Calculated properties

Formula & Symmetry & Method & Remark & ΔEf [eV/atom] & experimental value \\
\hline
RuGe2 & I4/mmm & r2SCAN & - & 0.11 & - \\
ordered In0.25Al0.75As & P-43m & r2SCAN & doubtful: it includes the strain energy of another functional's geometry & -0.57 & - \\
Nb2CS MAX phase & P6_3/mmc & r2SCAN & - & -0.98 & - \\
CaCu5-type Cu5La & - & PET-OMat-S (machine-learned potential) & - & -0.16 & formation enthalpy -75.7 kJ/mol (298 K) \\
NbZr3C4 & Pm-3m & LDA & - & -0.89 & - \\
BeMgSe2 & P3m1 & PET-OMAD-S (machine-learned potential) & - & -0.91 & - \\
ZrSnSe4 & I-4 & LDA & - & -0.56 & - \\
zinc-blende ZnTe & - & PET-OMAD-S (machine-learned potential) & - & -0.40 & formation enthalpy -30 kcal/mol (298 K) \\
B19 PtMo & - & PBE & - & -0.32 & - \\
cadmium monosulfide (CdS) & P6_3/mmc & PBE & - & -0.48 & CdS (ZnS type): formation enthalpy -162 kJ/mol \\
L21 SnNi2Ti & - & PBEsol & - & -0.50 & formation enthalpy -187 kJ/mol (298 K, direct reaction calorimetry) \\
Al2RuTa & I-4m2 & PBE & - & -0.34 & - \\
ordered Ge0.5Si0.5C & R3m & SevenNet-0 (machine-learned potential) & - & 0.40 & - \\
Cu2MoTi & Pmmm & revPBE & - & 0.09 & - \\
C15 TaV2 & Fd-3m & PET-MAD-S 1.6 (machine-learned potential) & - & -0.12 & - \\
VTa3C4 & Cmmm & r2SCAN & - & -0.68 & - \\
rock-salt tantalum(IV) carbide & - & PET-OMat-S (machine-learned potential) & - & -0.64 & formation enthalpy -143.6 kJ/mol (298 K) \\
NbTaMo2 & Fm-3m & PBEsol & - & -0.16 & - \\
Li2InGaTe4 & I-4 & PBEsol & - & -0.58 & - \\
Ca3PCl3 & Pm-3m & LDA & - & -2.21 & - \\
Al2TaTi & P4/mmm & r2SCAN & - & -0.37 & - \\
Pb2NH & R-3m & PET-OMAD-S (machine-learned potential) & - & 0.49 & - \\
Ti2RuAl5 & P4/mmm & PBEsol & - & -0.35 & - \\
MoNb & Pm-3m & PBE & - & -0.12 & - \\